DFT results

Task: estimate the DFT-PBEsol result for the scandium iron antimonide ScFeSb [P63mc] (ferromagnetic configuration).
Answer: volume per atom 17.7 Å^3/atom

Q: What does CHGNet 0.3.0 (machine-learned potential) give for the rubidium praseodymium selenide RbPrSe2 [R-3m] (at a pressure of 1.5 GPa)?
A: The volume per atom is 32.4 Å^3/atom.
When RbPrSe2 (R-3m) at ambient pressure is measured, the volume is 32.34 Å³/atom (153 K, diffraction).

Q: What does rVV10 give for Tl3Ga3Se4Te2 [Cm]?
A: The volume per atom is 31.1 Å^3/atom.

Q: What does DFT-PBEsol give for cobalt zirconium hexafluoride [I4/m]?
A: The volume per atom is 16.0 Å^3/atom.
As measured, CoZrF6 (R-3) has a volume of 15.07 Å³/atom (diffraction).

Task: estimate the CHGNet 0.3.0 (machine-learned potential) result for CoNiFeCu [Pmm2] (+1.5% biaxial strain in the (001) plane).
Answer: volume per atom 11.4 Å^3/atom

Q: What does PET-OMAD-S (machine-learned potential) give for the zirconium palladium indium arsenide Zr2Pd2InAs [I-42d]?
A: The volume per atom is 19.9 Å^3/atom.

Q: What does DFT-PBEsol give for BaV3O8 [C2/m]?
A: The volume per atom is 15.0 Å^3/atom.

Q: What does vdW-DF2 give for Ti3Cr2C2N3 [I4mm] (at a pressure of 8 GPa) (remark: doubtful)?
A: The volume per atom is 9.7 Å^3/atom.

Q: What does rev-vdW-DF2 give for selenious anhydride [P42/mbc] (at a pressure of 3 GPa)?
A: The volume per atom is 13.5 Å^3/atom.
In the lab, SeO2 (P42/mbc) at ambient pressure shows a volume of 14.65 Å³/atom (173 K, diffraction).

Task: estimate the PET-OMat-S (machine-learned potential) result for the molybdenum thallium fluoride MoTlF6 [R-3].
Answer: volume per atom 24.3 Å^3/atom

Task: estimate the DFT-r2SCAN result for Ba3NiRu2Ir3As6 [F222] (+1.2% (100) biaxial strain).
Answer: volume per atom 21.7 Å^3/atom

Q: What does DFT (LDA) give for 2H-PbI2 [P-3m1]?
A: The volume per atom is 39.1 Å^3/atom.
In experiments on PbI2 (P-3m1), the volume is 41.79 Å³/atom (diffraction).